Calculated properties

Ag2 Al3 [P-3m1, #164]; DFT-HSE06; volume: 17.9 Å³/atom
Al2 As2 In2 N1 P1 [Pmm2, #25]; revTPSS (remark: doubtful: it includes the strain energy of another functional's geometry); formation energy: -0.23 eV/atom
Cu2Sb-type MnAlGe, substitutional silicon on the manganese site, 12.5% Si; AM05; density of states within about 0.4 eV of the Fermi level: 0.558 states/eV per atom; spin polarisation near the Fermi level: -28.69 %; net spin moment of the cell: 10.52 μB; largest spin moment on one atom: 1.943 μB
La4 P4 S3 Se1 [Pmn21, #31]; DFT-r2SCAN; mean distance from Se to its 5 nearest neighbours: 3.004 Å
Cs2CaCd2Te4 [P-1], Ba substituting for Cs, 1 in 8; DFT-r2SCAN; lattice constant a: 4.745 Å; lattice constant b: 8.824 Å; lattice constant c: 9.014 Å; mean distance from the doped site to its 10 nearest neighbours: 3.929 Å; change in volume per atom: -1.264 %
As1 Cu1 O1 Th1 (100) surface [P4/nmm, #129], 5.9 Å film; DFT-PBEsol; work function: 3.37 eV
Mo3 Ta2 (110) surface [P4/mmm, #123], 4.5 Å film; DFT-HSE06 (remark: doubtful: it includes the strain energy of another functional's geometry); surface energy: 3.13 J/m2
Al1 In3 P3 Sb1 [Pm, #6]; DFT-HSE06; calculated widest gap near the Fermi level: 0.579 eV; calculated gap between filled and empty levels: 0.579 eV
Fe1 Pd1 Pt4, (101)-cut slab, about 11 Å thick, with Co for the outermost Pt; HSE12s; work function: 4.10 eV
Ba1 C1 F2 Mn1 O3 [P63/m, #176], substitutional nitrogen on the oxygen site, 1 in 18; r2SCAN+rVV10; net spin moment of the cell: 29 μB; largest spin moment on one atom: 4.308 μB
Ge1 O8 Sc4 (100) surface [C2/m, #12], 15.1 Å film; DFT-PBEsol; ionization energy: 7.89 eV
Ti4AlN3 [P63/mmc], Mn substituting for Ti (3-fold site), 12.5% Mn; vdW-DF-C09 (remark: doubtful: the moment doesn't fit the electron count, so bands are partly filled on this k-mesh); net spin moment of the cell: 0.705 μB; largest spin moment on one atom: 0.651 μB
In2 La1 Pd1, (001)-cut slab, about 11 Å thick, with Sn for the outermost In; DFT-PBEsol; mean distance to the nearest neighbour: 2.820 Å; height between the outermost atoms: 10.21 Å; distance from a replaced site to the nearest atom of the rest of the film: 2.824 Å
Sb1 Se2, substitutional tin on the antimony site in a sheet, 1 in 12; TASK; calculated gap between filled and empty levels: 0.000 eV
Fe3 Pd2 Pt1 [Pmmm, #47], neutral palladium vacancy, 36-atom cell; DFT-PBEsol; density of states within about 0.4 eV of the Fermi level: 0.799 states/eV per atom; spin polarisation near the Fermi level: -50.65 %; net spin moment of the cell: 58.64 μB; largest spin moment on one atom: 3.019 μB
In1 S2 Sc4 [P21/m, #11], substitutional iodine on the sulfur site, 1 in 8; SCAN+rVV10; density of states within about 0.4 eV of the Fermi level: 0.628 states/eV per atom
Bi1 Ca2 F1 (001) surface [P21/c, #14], 10.3 Å film; vdW-DF3-opt1; calculated band gap: 1.46 eV
HfZr3S8 [Cm]; PET-OMAD-S+D3(BJ) (machine-learned potential); shear modulus (Hill average): 27.45 GPa; Young's modulus (Hill average): 68.88 GPa; highest zone-centre vibration of the computed cell: 353.2 cm⁻¹; energy of mixing from ZrS2 and HfS2 in the P63mc structure: 0.347 meV/atom; Poisson's ratio (Hill average): 0.255
Br4 In1 K3 [I4/mmm, #139]; PET-OMAD-S (machine-learned potential); volume: 34.8 Å³/atom
Pt5AlSn [P4/mmm], neutral Al-on-Sn antisite, 28-atom cell, from the pure elements; WC (remark: doubtful: it includes the strain energy of another functional's geometry); formation energy: -1.15 eV
P1 Ru1 Zr1 [P31m, #157], neutral zirconium vacancy, 27-atom cell, from the pure elements; MACE-MPA-0 (machine-learned potential); formation energy: 3.01 eV
Ca2 Pd3 Pt1 Si4 [C222, #21], substitutional germanium on the silicon site (site 3 of 3), 1 in 12; DFT-PBEsol; density of states within about 0.4 eV of the Fermi level: 0.437 states/eV per atom
Ge4 Pd3 (11-20) surface [R-3m, #166], 9.8 Å film; DFT-PBEsol; density of states within about 0.2 eV of the Fermi level: 0.374 states/eV per atom
Hf1 O9 Pb3 Zr2 [P3m1, #156], substitutional strontium on the lead site (site 3 of 3), 1 in 9; optB88-vdW (remark: doubtful: it includes the strain energy of another functional's geometry); substitution energy: -4.06 eV
In1 Ir1 [C2/m, #12]; DFT-HSE06; density of states within about 0.2 eV of the Fermi level: 0.390 states/eV per atom
Br6 Cd1 Na2 Sn1 [R3, #146], neutral bromine vacancy (site 2 of 2), 30-atom cell; PBE0; calculated widest gap near the Fermi level: 2.019 eV; calculated gap between filled and empty levels: 1.243 eV; net spin moment of the cell: 1 μB; largest spin moment on one atom: 0.395 μB
monoclinic ZrO2 [P21/c]; HSE06@PBE; calculated band gap: 5.56 eV; vs experiment: band gap 5.5 eV
Ni2Sn3 [P63/mmc]; DFT-r2SCAN; density of states within about 0.2 eV of the Fermi level: 0.317 states/eV per atom
VTlF2 [R-3m]; DFT-r2SCAN; volume: 19.5 Å³/atom
Al1 Ga1 Mo4 W2 [Pmmm, #47]; DFT-r2SCAN; density: 11.61 g/cm³; mean distance to the nearest neighbour: 2.543 Å; lattice constant a: 4.928 Å; lattice constant b: 4.931 Å; lattice constant c: 4.993 Å; mean distance from Al to its 12 nearest neighbours: 2.767 Å
Ge2 Si1 [C2, #5]; DFT-r2SCAN; lattice constant a: 8.300 Å; lattice constant b: 8.239 Å; lattice constant c: 7.012 Å
Zr2Ti2CrN5 [I4mm], (110) surface, 8.7 Å film; DFT-r2SCAN (remark: not the ground state); net magnetic moment: 0.28 μB/atom